Computed values

DFT (r2SCAN) predicts that Ca4SrTe5 (R-3m) has a reciprocal of the direction-averaged inverse hole effective mass of 0.357 m0.
DFT-PBEsol predicts that AgSmSe2 (R-3m) has a V/N of 23.3 Å3/atom.
DFT-PBEsol gives Ca2CdO3 (C2/c) (remark: doubtful) a reciprocal of the direction-averaged inverse hole effective mass of 1.585 m0.
DFT (r2SCAN) predicts that Ta2Ir5Co (Amm2) (-1% isotropic strain within the (001) plane) has a V/N of 14.3 Å3/atom.
OFR2 predicts that Cs2MoBr5I (I4mm) (-2.25% isotropic strain within the (001) plane) has an electronic density of states near the Fermi level (within about 0.2 eV) of 0.649 states/eV per atom, a degree of spin polarisation around EF of 100 % and a maximum atom-resolved spin moment of 1.706 μB.
DFT (r2SCAN) predicts that UAsS (P4/nmm) has a net magnetic moment μ of 0.90 μB per atom. As measured, UAsS (P4/nmm) has a saturation moment per atom of 0.39 μB (4.2 K, spontaneous moment from easy-axis magnetisation).
MACE-MPA-0 (machine-learned potential) predicts that Fe2CoNi (P4/mmm) has a C44 of 126.3 GPa and a Poisson's ratio from the Hill-averaged bulk and shear moduli of 0.351.
DFT-PBEsol predicts that SrCuBi (P-6m2) has a heat of formation of -0.50 eV/atom.
DFT-PBEsol gives Rb5RhSO2 (P4/mmm) a C44 of 7.12 GPa, a maximum atom-resolved spin moment of 1.306 μB, a Poisson's ratio from the Hill-averaged bulk and shear moduli of 0.303, a vL (polycrystal) of 3.246 km/s, a transverse acoustic velocity vT in polycrystalline form of 1.724 km/s and a ΘD (elastic) of 183.0 K.
Stillinger-Weber (force field) predicts that Cd3Hg4SSe6 (Cm) has a V/N of 27.5 Å3/atom.
rMS-RPBEl predicts that CoAl3 (P63/mmc) (+1.5% [0001] uniaxial strain) has an electronic density of states near the Fermi level (within about 0.2 eV) of 0.220 states/eV per atom, an E_strained − E_unstrained of 2.578 meV atom⁻¹ and a uniaxial tensile stress (negative in compression) of 3.955 GPa.
DFT (r2SCAN) predicts that Y3GaO6 (Cmc21) (+1% isotropic strain within the (001) plane) has a V/N of 13.5 Å3/atom.
SevenNet-0 (machine-learned potential) gives K2Zn3Cd5P2As4 (Fmm2) a V/N of 24.2 Å3/atom.
Hartree-Fock gives C5H9Cl4Hg2NO2 (P1) a calculated energy gap of 12.32 eV.
MS-PBEl gives Nb2MoO8 (Cmm2) (under an applied pressure of 2.5 GPa) an electron band mass of 1.48 m0.
DFT-PBEsol predicts that La2Co2Ga (R-3m) (remark: without LO-TO splitting) has an ω_max(Γ) of 271 1/cm.
DFT-PBEsol predicts that ZnWSe4 (P2/c) has a heat of formation of -0.19 eV/atom.
DFT (r2SCAN) gives Ta2MnCuPt12 (I4/mmm) an electronic density of states near the Fermi level (within about 0.4 eV) of 0.573 states/eV per atom, a degree of spin polarisation around EF of 5.50 % and a maximum atom-resolved spin moment of 4.150 μB.
DFT (r2SCAN) gives RhPd3 (Pmmm) (remark: doubtful) an electronic density of states near the Fermi level (within about 0.2 eV) of 0.989 states/eV per atom, a maximum atom-resolved spin moment of 1.342 μB and a relative total energy (Pmmn phase taken as zero) of -88.58 meV atom⁻¹.
DFT-PBEsol predicts that FeCo3 (P63/mmc) has a transverse acoustic velocity vT in polycrystalline form of 2.937 km/s and a ΘD (elastic) of 447.2 K.
GAM predicts that Cs2SiH6 (Fm-3m) (-1% [001] uniaxial strain) has an E_strained − E_unstrained of 0.175 meV atom⁻¹ and a uniaxial tensile stress (negative in compression) of -0.216 GPa.
DFT (r2SCAN) gives Cs2Ca2PAs (P4mm) an electron band mass of 0.55 m0.
hybrid DFT (HSE06) gives NaNbWO6 (P-421m) a lowest photon energy hν with α ≥ 10 μm⁻¹ of 4.627 eV, a reflectivity at 589 nm of 13.32 %, an index of refraction at 589 nm of 2.149, a 589 nm extinction coefficient of 0.000, an index of refraction at 193 nm of 2.267 and a 193 nm extinction coefficient of 1.346.
DFT (r2SCAN) gives Ti2GaN (R-3m) an a-axis length of 2.992 Å, a length of lattice vector c of 20.01 Å, a mass per unit volume of 5.762 g/cm^3 and an average nearest-neighbor distance of 2.254 Å. Experimentally, Ti2GaN (hexagonal, P63/mmc) has a density of 5.73 g/cm³ (from lattice parameters).
DFT-PBEsol gives Lu4CTe3 (Cmmm) an electronic density of states near the Fermi level (within about 0.2 eV) of 0.340 states/eV per atom.
DFT-PBEsol gives chalcopyrite ZnSiP2 (I-42d) (-2.4% biaxial strain in the (110) plane) an electron band mass of 0.34 m0. In experiments on unstrained ZnSiP2 (I-42d), the electron mass is 0.11 m_e.
DFT-PBEsol gives Y3CuS6 (P-1) a lowest optical phonon frequency at Γ (imaginary shown as negative) of 20.45 1/cm.
DFT (r2SCAN) gives Ni2In3 (P-3m1) (-1.5% [11-20] uniaxial strain) an avg. transverse strain εT of 0.463 %.
DFT-PBEsol gives Ag6InGe (Fmmm) a heat of formation of 0.01 eV/atom.
OFR2 predicts that BeAg2F4 (I-42m) has a heat of formation of -1.87 eV/atom.
BEEF-vdW gives Ta3Mo5 (Imm2) a V/N of 16.7 Å3/atom.
DFT (r2SCAN) predicts that GeSn3TeSe3 (Immm) has a mass per unit volume of 5.933 g/cm^3, an average nearest-neighbor distance of 2.864 Å, an a-axis length of 8.535 Å, a b-axis lattice constant of 8.602 Å and a length of lattice vector c of 12.10 Å.